Simulation summary

MACE-MPA-0+D3(BJ) (machine-learned potential) predicts that In5GaAs2P4 (#1) (uniaxially strained by -3% along [010]) has a volume of 25.4 Å³ per atom.

r²SCAN predicts that SrSnSe3 (#186) has a volume of 29.8 Å³ per atom.

PET-MAD-S 1.6 (machine-learned potential) predicts that WMo (Imma) (+1.2% uniaxial strain along [010]) has a volume of 16.0 Å³ per atom.

LDA gives Zr3Si3P8 (#174) a volume of 18.4 Å³ per atom.

GGA-PBEsol predicts that beta-LaSc3B4O12 (R32) (-2% uniaxial strain along [1-100]) has a volume of 11.0 Å³ per atom. In the lab, unstrained LaSc3B4O12 (Cc) shows a volume of 11.10 Å³/atom (diffraction).

GGA-PBE gives CdZn4Se5 (#119) (under biaxial strain of -1.2% in the (001) plane) a volume of 24.5 Å³ per atom.

GFN1-xTB (tight binding) predicts that MoSSe (#164) (remark: doubtful: it relaxed to a cell whose proportions differ from the given one's by over 8%) has a volume of 19.1 Å³ per atom.

SevenNet-l3i5 (machine-learned potential) predicts that beta-trisilicon tetranitride (pressure: 15 GPa) has a volume of 10.0 Å³ per atom. Measurements on Si3N4 (P63/m) at ambient pressure find a volume of 10.40 Å³/atom (295 K, diffraction).

PET-OMat-S (machine-learned potential) gives Ti2MnFe (#123) a volume of 13.1 Å³ per atom.

PET-OMat-S (machine-learned potential) gives Cs2AuMnCl6 (P-3m1) a volume of 30.5 Å³ per atom.

MACE-MPA-0 (machine-learned potential) gives Fe4GeSi3 (#146) (under biaxial strain of +2% in the (0001) plane) a volume of 11.6 Å³ per atom.

SevenNet-0 (machine-learned potential) predicts that HgSbS2 (#166) has a volume of 23.3 Å³ per atom.

MACE-MPA-0 (machine-learned potential) predicts that LiBiSn2O6 (#123) has a volume of 13.4 Å³ per atom.

SevenNet-0 (machine-learned potential) gives Ni2CuSn (#216) (pressure: 1.5 GPa) a volume of 13.2 Å³ per atom. Measurements on Ni2CuSn (Fm-3m) at ambient pressure find a volume of 13.05 Å³/atom (diffraction).

rigid-ion Morse (force field) predicts that Ba3Ti2SnO9 (#123) (pressure: 8 GPa) has a volume of 12.7 Å³ per atom.

GGA-PBEsol gives Sr2BiNbO6 (#25) (pressure: 12 GPa) a volume of 14.3 Å³ per atom.

PET-OMAD-S (machine-learned potential) predicts that caesium silver antimony iodide (#123) has a volume of 42.1 Å³ per atom.

RPBE gives cubic gallium monoarsenide a volume of 25.2 Å³ per atom. As measured, it has a volume of 22.59 Å³/atom (diffraction).

GGA-PBEsol predicts that ZrTeO4 (#65) has a volume of 13.5 Å³ per atom.

SevenNet-0 (machine-learned potential) gives Rb3CuO2 (#167) a volume of 24.4 Å³ per atom. Measurements on Rb3CuO2 (P21/c) find a volume of 23.79 Å³/atom (diffraction).

PET-MAD-S 1.6 (machine-learned potential) gives Ta3SbO10 (#99) (pressure: 6 GPa) a volume of 17.7 Å³ per atom.

MACE-MPA-0 (machine-learned potential) gives ZnMn2Se4 (Fd-3m) (+2.4% biaxial strain in the (001) plane) a volume of 22.1 Å³ per atom.

optB86b-vdW predicts that CsCl-type YRh has a volume of 19.7 Å³ per atom. When it is measured, the volume is 19.77 Å³/atom (diffraction).

PBE+D3 predicts that Ge2CO2 (#119) (under biaxial strain of +0.5% in the (001) plane) has a volume of 12.4 Å³ per atom.

PET-OMat-S (machine-learned potential) gives wurtzite gallium mononitride (#186) (pressure: 6 GPa) a volume of 11.4 Å³ per atom. Measurements on GaN (P63mc) at ambient pressure find a volume of 11.52 Å³/atom (diffraction).

GGA-PBEsol predicts that lead zirconate titanate 50/50 (#99) has a volume of 13.5 Å³ per atom.

GGA-PBEsol predicts that Mn2PCl (#156) (opposite spins on successive (11-20) layers) has a volume of 14.5 Å³ per atom.

PET-OMAD-S (machine-learned potential) gives hexagonal close-packed lanthanum metal (relaxed from hcp) (remark: doubtful: it relaxed to a cell whose proportions differ from the given one's by over 8%) a volume of 33.8 Å³ per atom. Experiment gives La (Fm-3m) a volume of 37.13 Å³/atom (diffraction).

GGA-PBE predicts that ZrSi2N4 (Pm) (+2% uniaxial strain along [100]) has a volume of 12.6 Å³ per atom.

LDA gives rock-salt VO (Fm-3m) (remark: not the ground state; doubtful) a volume of 8.5 Å³ per atom. Measurements on it find a volume of 8.57 Å³/atom (diffraction).

MACE-MPA-0 (machine-learned potential) predicts that Ti2AlN3 (#186) has a volume of 11.5 Å³ per atom.

r²SCAN gives dhcp Al (P63/mmc) (+2% biaxial strain in the (0001) plane) a volume of 16.3 Å³ per atom. Measurements on unstrained Al (Fm-3m) find a volume of 16.41 Å³/atom (diffraction).